Task: estimate the LDA result for Cu2CaGeTe4 in I-42m, no. 121 (remark: doubtful).
Answer: orientationally averaged effective hole mass (harmonic average) 0.435 m_e

Q: What does PBEsol+DMFT give for V3Mo2 in Fmmm?
A: The max. long-lived d moment (PM state) is 0.194 Bohr magnetons, the largest instantaneous d-shell magnetic moment is 1.859 Bohr magnetons and the quasiparticle mass enhancement is 1.205.

Q: What does DSH give for NaSr2AcTe2Se2 in P2/m?
A: The calculated energy band gap is 2.6 eV.

Q: What does PBEsol give for C40 VSi2 in P6422, no. 181?
A: The calculated energy band gap is 0.0 eV.
As measured, it has a band gap of 0 eV (a metal, no gap).

Q: What does r2SCAN give for Hf6PtAl2 in P-62m, no. 189 (remark: without LO-TO splitting)?
A: The highest Γ-point phonon frequency is 318 cm-1.

Task: estimate the vdW-DF3-opt1 result for orthorhombic PbBr2.
Answer: calculated energy band gap 3.0 eV
Experimentally, it has a band gap of 4.1 eV (8 K, two-photon excitation spectroscopy).

Q: What does r2SCAN give for Mg4HgSTe4 in R3m (remark: without LO-TO splitting)?
A: The highest Γ-point phonon frequency is 360 cm-1.

Q: What does r2SCAN give for ordered Cd0.25Hg0.25Zn0.5Se in P-42m, no. 111?
A: The calculated direct band gap is 0.792 eV.

Task: estimate the r2SCAN result for Rb2ThAu2Se4 in C2/m, no. 12 (remark: doubtful).
Answer: orientationally averaged effective hole mass (harmonic average) 0.402 m_e

Q: What does vdW-DF3-opt2 give for ordered YCuGe0.5Sn0.5 in P-6m2, no. 187?
A: The electronic density of states near the Fermi level (within about 0.2 eV) is 0.341 states/eV per atom.

Q: What does r2SCAN give for Fe4As3PTe4 in P1?
A: The cell volume per atom is 18 Å^3/atom.

Task: estimate the r2SCAN result for Ni4Zn3Al in I4/mmm, no. 139 (at 2.5 GPa).
Answer: electronic density of states near the Fermi level (within about 0.2 eV) 0.336 states/eV per atom

Q: What does r2SCAN give for tetragonal Nb4N3?
A: The cell volume per atom is 12 Å^3/atom.

Task: estimate the LDA result for TlInSeCl6 in I-4, no. 82 (-2.4% uniaxial strain along [001], other dimensions held).
Answer: strain energy 1.885 meV per atom and uniaxial stress (tension positive) -1.084 GPa

Q: What does vdW-DF-cx give for TaRhPt in P63/mmc?
A: The electronic density of states near the Fermi level (within about 0.2 eV) is 0.490 states/eV per atom.

Task: estimate the LDA result for BeCu2GeS4 in I-42m, no. 121.
Answer: minimum optical phonon frequency ω_min at the Γ point (imaginary modes negative) 103.9 cm-1

Q: What does HSE06 give for Zr2N2Te in P63/mmc, no. 194 (+2% biaxial strain in the (0001) plane, other dimensions held)?
A: The minimum optical phonon frequency ω_min at the Γ point (imaginary modes negative) is 64.63 cm-1.

Q: What does PBEsol give for Mg3Cd3Se5Te in P3m1, no. 156?
A: The minimum optical phonon frequency ω_min at the Γ point (imaginary modes negative) is 21.50 cm-1.

Task: estimate the r2SCAN+SOC result for Sr2MgAl in R3m, no. 160.
Answer: electronic density of states near the Fermi level (within about 0.2 eV) 0.838 states/eV per atom and average band velocity magnitude at E_F 3.630 10⁵ m/s

Task: estimate the PBEsol result for ordered Ba3Mg0.5Zn0.5O4 in R32, no. 155.
Answer: K_0 78 GPa

Task: estimate the r2SCAN result for Ti3Cu2 in I4/mmm, no. 139 (remark: doubtful).
Answer: ab-plane electron-phonon resistivity at 300 K 123.2 μΩ cm, phonon resistivity ρ_ph parallel to c at T = 300 K 243.7 μΩ cm, total EPC strength λ 3.551 and average distance an electron travels between collisions at 300 K 0.969 nm

Task: estimate the LDA result for AlSiP in R3m, no. 160 (remark: doubtful: it includes the strain energy of another functional's geometry).
Answer: formation energy from the elements -0.3 eV per atom

Task: estimate the PET-MAD-S 1.6 (machine-learned potential) result for CdIn2SiO6 in R-3, no. 148.
Answer: isotropic shear modulus μ (Hill approximation) 77.98 GPa, Hill-averaged Young's modulus 202.1 GPa, elastic stiffness constant C11 327.6 GPa, elastic stiffness constant C12 145.9 GPa, elastic stiffness constant C13 72.69 GPa and elastic stiffness constant C33 271.2 GPa

Q: What does revPBE0 give for CaMg2Sb2 in P-3m1, no. 164 (+1.5% uniaxial strain along [11-20], other dimensions held)?
A: The calculated energy band gap is 1.9 eV.

Q: What does PBEsol on HSE06 bands + spin-orbit coupling give for Hf2N2S in P-3m1, no. 164 (+1.5% uniaxial strain along [0001])?
A: The μ_n (directional avg., T = 300 K) is 144.8 cm2/V·s, the electron mobility parallel to the applied stress at 300 K is 94.56 cm2/V·s, the μ_n (⊥ stress, avg., 300 K) is 170.0 cm2/V·s, the isotropically averaged hole mobility (T = 300 K) is 151.3 cm2/V·s, the 300 K mobility of holes in the loading direction is 193.6 cm2/V·s and the mean transverse hole mobility μ_h (⊥ loading axis, T = 300 K) is 130.2 cm2/V·s.

Task: estimate the LAK result for L12 Ag3In (+0.5% uniaxial strain along [111]).
Answer: electronic density of states near the Fermi level (within about 0.2 eV) 0.315 states/eV per atom and average band velocity magnitude at E_F 12.24 10⁵ m/s

Q: What does HSE12 give for CaMg2Pt3 in P4/mmm, no. 123 (on the lattice of CaMg2Au3) (remark: without LO-TO splitting)?
A: The highest Γ-point phonon frequency is 246 cm-1.

Task: estimate the r2SCAN result for 2H-ScCuO2.
Answer: formation energy from the elements -2.6 eV per atom

Q: What does HISS give for BaMgAu2Sn in I-4m2?
A: The electronic density of states near the Fermi level (within about 0.2 eV) is 0.349 states/eV per atom.

Q: What does HSE06 give for Be3Mg3S5Te in P3m1, no. 156?
A: The formation energy from the elements is -1.1 eV per atom.

Task: estimate the HSE06+D3(BJ) result for Ga2AlTe3 in C2/m (+1.2% uniaxial strain along [010]).
Answer: calculated direct band gap 1.858 eV

Task: estimate the PBEsol result for CdZn3Hg2S5Se in Cm, no. 8 (+3.6% biaxial strain in the (001) plane).
Answer: minimum optical phonon frequency ω_min at the Γ point (imaginary modes negative) 18.06 cm-1